Sn2ZnO3 in P21/m, sheet, 2 layers / r2SCAN+D3(BJ) / VBM depth below vacuum 5.06 eV
Bi3SbS2Te4 in Cm, neutral tellurium-on-bismuth antisite (site 1 of 3), 30-site supercell / LDA (remark: doubtful) / M_tot per cell 0.333 μB / highest spin magnetic moment among all atomic sites 0.102 μB
low quartz (SiO2) / PBE+D3 / theoretical largest spacing between adjacent energy levels near the Fermi level 5.842 eV / theoretical energy gap between occupied and unoccupied states 5.842 eV [observed: band gap 9.0 eV (quartz, approximate)]
Se in P3_121 / r2SCAN+rVV10 / volume 26.9 Å^3/atom [observed: volume 26.10 Å³/atom (diffraction)]
(001) HfZrO4 surface in P2_1, 10.4 Å thick / WC / VBM depth below vacuum 4.31 eV
MoRu in P-6m2, copper incorporated on the ruthenium sublattice, substituted fraction x = 1/18 / GGA-PBE / energy of substitution 0.48 eV
WMoSe4 in Pmmn, sheet, thickness of 3 layers / rev-vdW-DF2 / E_vac − E_CBM 4.18 eV
InGaTe2, lead incorporated on the gallium sublattice in a sheet, substituted fraction x = 1/9 / GGA-PBE / a 4.293 Å / vertical distance between the top and bottom atoms 5.571 Å / mean dopant–neighbour distance over the 4 closest atoms 3.042 Å / relative change in area per atom 1.740 %